Simulation summary

formula; space group; functional; volume [Å³ per atom]; observed
tetragonal Be3GePN5; P-4; r²SCAN; 8.3; -
rhombohedral HfSi2N4; R-3m; HSE06; 11.5; -
monoclinic Hg3Cd2Be5Te10; C2; r2SCAN+rVV10; 27.7; -
KMg4SbTe3; P-3m1; optB86b-vdW; 33.2; -
B20 manganese monosilicide; P2_13; r²SCAN; 11.8; volume 11.84 Å³/atom (diffraction)
RuBr2; P-3m1; optB86b-vdW; 22.8; -
hexagonal Ti2WC3; P6_3/mmc; r²SCAN; 10.1; -
α-iron(III) phosphate; P3_121; HSE06; 14.6; volume 13.62 Å³/atom (173 K, diffraction)
SrZn3Te4; I-42m; r²SCAN; 33.5; -
triclinic BiTeOF7; P-1; HSE06; 18.6; -
hexagonal CsTa7Mo6N18; P-62m; r2SCAN+rVV10; 12.5; -
BiReO5; P-1; r2SCAN+rVV10; 16.1; -
hexagonal Au3In; P6_3/mmc; r2SCAN+rVV10; 18.1; Au3In (Pmmn): volume 17.98 Å³/atom (diffraction)
monoclinic CdNi12O6(OH)10F4; C2/m; r2SCAN+U; 8.9; -
hexagonal boric oxide; P-62c; r2SCANh; 22.6; B2O3 (P3121): volume 9.05 Å³/atom (diffraction)
hexagonal Mg3SiTe; P6_3mc; r2SCAN+rVV10; 25.7; -